- cubic NiGe2 in Fm-3m: r²SCAN+rVV10 heat of formation -0.13 eV/atom
- orthorhombic TlMgCl3 in Pnma: r²SCAN+rVV10 heat of formation -1.83 eV/atom
- monoclinic Na3BaLaO4 in C2/m: r²SCAN heat of formation -2.32 eV/atom
- tetragonal K2SnBr6 in P4/mnc: r²SCAN+rVV10 heat of formation -1.36 eV/atom [experiment: K2SnBr6 (phase not stated): formation enthalpy -1218 kJ/mol (298 K)]
- CsCl-type RhAl: PBEsol heat of formation -1.09 eV/atom [experiment: formation enthalpy -212.7 kJ/mol (powder, direct synthesis calorimetry)]
- cubic TlBi in Pm-3m: HSE06 heat of formation 0.11 eV/atom
- trigonal KAgThCl6 in P-3: r²SCAN+rVV10 heat of formation -2.12 eV/atom
- monoclinic NbOBr2 in C2: r²SCAN+rVV10 heat of formation -1.78 eV/atom
- hexagonal BaScCu4 in P6/mmm: r²SCAN heat of formation -0.11 eV/atom
- orthorhombic Hg2GeO4 in Fddd: r²SCAN+rVV10 heat of formation -1.05 eV/atom
- ullmannite-type NiSbSe: r²SCAN+rVV10 heat of formation -0.33 eV/atom
- tetragonal Ca2PCl in I4_1/amd: r²SCAN+rVV10 heat of formation -1.98 eV/atom
- monoclinic Na3ErCl6 in P2_1/c: r²SCAN+rVV10 heat of formation -2.37 eV/atom
- sulvanite-type Cu3TaTe4: r²SCAN+rVV10 heat of formation -0.29 eV/atom
- trigonal Ti9Al5N5 in P3m1: r²SCAN+rVV10 heat of formation -1.31 eV/atom
- tetragonal UFe2As2 in I4/mmm, spin-unpolarized: r²SCAN heat of formation -0.16 eV/atom
- rhombohedral YOF in R-3m: r²SCAN heat of formation -4.21 eV/atom [experiment: formation enthalpy -1235 kJ/mol (powder, 298 K, oxide melt drop solution calorimetry)]
- tetragonal RhThTe in P4/nmm: r²SCAN+rVV10 heat of formation -1.03 eV/atom
- orthorhombic LaRhGe in Pnma: r²SCAN heat of formation -0.94 eV/atom
- orthorhombic BaNi2GeSi in Amm2: r²SCAN+rVV10 heat of formation -0.56 eV/atom
- tetragonal Na2Be3S4 in P-4m2: r²SCAN heat of formation -1.15 eV/atom
- trigonal TlI2 in P-3m1: r²SCAN+rVV10 heat of formation -0.38 eV/atom
- rhombohedral Ca25Mg2O27 in R-3m: r²SCAN+rVV10 heat of formation -3.23 eV/atom
- LaSnTe3 in P21/c: PBEsol heat of formation -0.94 eV/atom
- tetragonal Fe2CoNi in P4/mmm: r²SCAN heat of formation -0.09 eV/atom
- RhB in P63/mmc: r²SCAN heat of formation -0.43 eV/atom
- rhombohedral Tl2Zn2O3 in R32: r²SCAN+rVV10 heat of formation -1.11 eV/atom
- tetragonal ScCu2 in I4/mmm: r²SCAN heat of formation -0.24 eV/atom
- MnAl6 in Cmcm, no spin: r²SCAN heat of formation -0.11 eV/atom [experiment: MnAl6 (Cmcm): formation enthalpy -21.6 kcal/mol, or -0.134 eV/atom (298 K)]
- Th7Co3 in P63mc: r²SCAN+rVV10 heat of formation -0.14 eV/atom
- trigonal Th2Pb2C in P-3m1: r²SCAN heat of formation -0.28 eV/atom
- tetragonal Cs2CaH2F2 in I4/mmm: r²SCAN+rVV10 heat of formation -2.00 eV/atom